Computed values

Compound; Symmetry; System; Functional; Remark; Result; observed
2H delafossite CuAlO2; -; -; DFT (PBEsol); without LO-TO splitting; highest optical phonon frequency at Γ 834 1/cm; CuAlO2 (delafossite, R-3m): highest zone-centre phonon = 767 cm⁻¹ (powder, Raman spectroscopy)
Hf3SSe5; R3; -1% biaxial strain in the (0001) plane; r²SCAN+D3(BJ); -; effective mass of electrons 0.47 m₀; -
cubic intermetallic AgCu2Sn; Fm-3m, #225; -; r²SCAN+rVV10; -; "density of states N(E) averaged over approximately E_F ± 0.2 eV 0.213 states/eV per atom; ⟨v_F⟩ 12.68 10⁵ m/s"; -
MnFe2Pd3Ni6; Pmm2; -; PET-OMat-S (machine-learned potential); -; cell volume per atom 12.4 A^3/atom; -
trigonal hafnium vanadium aluminum carbide HfVAlC; P-3m1, #164; P-3m1-ordered, unlike-pair fraction 0%; LDA (VWN); -; density of states N(E) averaged over approximately E_F ± 0.4 eV 0.491 states/eV per atom; -
monoclinic AuAlSb4O12; P2/m, #10; -; r2SCAN meta-GGA; -; computed bandgap energy 0.00 eV; -
trigonal intermetallic KNaPb7; P3m1, #156; -; PET-OMat-S (machine-learned potential); -; cell volume per atom 36.2 A^3/atom; -
monoclinic GaAl5P3Sb3; Cm, #8; +2% [010] uniaxial strain; PBE+D3(BJ); -; computed bandgap energy 0.00 eV; -
cubic perovskite LiWO3; Pm-3m, #221; -; DFT (PBE); -; E_f -2.13 eV/atom; -
BaTi2SnO6; P4/mmm; -; DFT (PBEsol); -; cell volume per atom 12.2 A^3/atom; -
tetragonal intermetallic RuPd; P4/mmm, #123; -; DFT (PBE); -; density of states N(E) averaged over approximately E_F ± 0.4 eV 1.484 states/eV per atom; -
tetragonal intermetallic AuTa; P4/mmm, #123; -; DFT (PBEsol); -; computed bandgap energy 0.00 eV; -
tetragonal ruthenium platinum palladium silicide Ru3PtPdSi5; P4mm, #99; -; DFT (PBE); doubtful; density of states N(E) averaged over approximately E_F ± 0.2 eV 0.263 states/eV per atom; -
21R-SiC; R3m; -; DFT (PBE); -; cell volume per atom 10.5 A^3/atom; SiC (P3m1): volume = 10.35 Å³/atom (diffraction)
tetragonal lead bismuth tantalum oxide Pb2BiTaO6; P4/mmm, #123; -; DFT (PBE); -; density of states N(E) averaged over approximately E_F ± 0.2 eV 0.165 states/eV per atom; -
SrPbTi2O6; P4/mmm; at 12 GPa; DFT (PBE); -; cell volume per atom 11.6 A^3/atom; -